Simulation summary

PBE gives Os<sub>2</sub>TaTi (P4/mmm, #123) a cell volume per atom of 16 Å^3/atom. r2SCAN gives Li<sub>5</sub>N<sub>4</sub>O<sub>4</sub>P<sub>3</sub> (P1, #1) a density of 2.73 g/cm³, a decomposition energy ΔE<sub>d</sub> (compound minus competing phases) of 11 meV per atom and a cohesive energy of 4.81 eV/atom. r2SCAN gives GdPt2Si2 (P4/nmm) a density of 11.57 g/cm³, a decomposition energy ΔE<sub>d</sub> (compound minus competing phases) of -74 meV per atom, a cohesive energy of 6.10 eV/atom and a Fermi-level density of states of 0.44 per eV per atom. the Bethe-Salpeter equation (on r²SCAN's bands) predicts that Ba<sub>2</sub>Cl<sub>6</sub>Sr (P-62m, #189) (gap: HSE06) has a lowest singlet exciton binding energy from the Bethe–Salpeter equation of 0.618 eV and an energy of the lowest singlet exciton relative to the lowest triplet of 30.5 meV. HSE06 gives BaAg4TeSe2 (P4/mmm) a calculated energy gap of 0.5 eV. HSE06 gives AsNaTe<sub>2</sub> (R-3m, #166) a calculated smallest valence-to-conduction band separation at the same k-point of 1.53 eV. r²SCAN+rVV10 gives YInTe2 (R3m) an enthalpy of formation of -1.1 eV/atom. r2SCAN gives LiSbSr (Pnma, #62) a cell volume per atom of 28 Å^3/atom. When LiSbSr (Pnma) is measured, the volume is 27.29 Å³/atom (diffraction). PBE predicts that GdMg2 (Fd-3m) has a rigidity modulus of 20 GPa and an E of 51 GPa. PBE gives PdSn (Pnma) an enthalpy of formation of -0.5 eV/atom. r²SCAN+rVV10 predicts that Rb2NaGdCl6 (P4/mnc) (remark: the magnetic order is undecided) has a largest atomic magnetic moment of 6.94 μ_B, a magnetic polarization J of 0.28 T and a min(E<sub>non</sub>-FM) − E<sub>FM</sub> of 0.0 meV per magnetic atom. r²SCAN+U predicts that V2ReO6 (P42/mnm) has a calculated energy gap of 0.0 eV. r²SCAN+rVV10 gives Cs<sub>2</sub>O (P4<sub>2</sub>/mnm, #136) a magnetic moment of 0.0 μB per atom. r2SCAN gives CsSbSr (P4/nmm, #129) an enthalpy of formation of -1.0 eV/atom. r2SCAN gives IrO(OH) (R3m) an enthalpy of formation of -0.8 eV/atom. PBE gives Pb2TeO5 (C2/c) an enthalpy of formation of -1.1 eV/atom. PBE predicts that LuMn<sub>2</sub>Si<sub>2</sub> (I4/mmm, #139) has a magnetic moment of 0.0 μB per atom. r2SCAN gives Ti2FeNi (Fm-3m) an enthalpy of formation of -0.3 eV/atom. When Ti2FeNi (alloy, Pm-3m) is measured, the formation enthalpy is -136.8 kJ/mol (300 K, solution calorimetry in liquid Al). HSE06 predicts that CsBi (P21/c) has a calculated energy gap of 0.8 eV. r2SCAN predicts that Rb3InV2O8 (P-3m1) has an enthalpy of formation of -2.4 eV/atom. r²SCANh gives BC<sub>2</sub>N (Pmmn, #59) a calculated energy gap of 1.9 eV. In the lab, BC2N (phase not stated) shows a band gap of 2.1 eV (indirect, high-resolution EELS). DD-r²SCANH with spin-orbit coupling predicts that RuPSe (P21/c) has an E<sub>g</sub>^dir − E<sub>g</sub> (DD-r2SCANH) of 0.15 eV. r²SCAN+rVV10 predicts that Ag<sub>3</sub>Te<sub>2</sub>Tl (P-1, #2) has a B<sub>0</sub> of 37 GPa. r2SCAN predicts that MnP (Fm-3m) has a cell volume per atom of 16 Å^3/atom. Experiment gives MnP (Pnma) a volume of 12.34 Å³/atom (diffraction).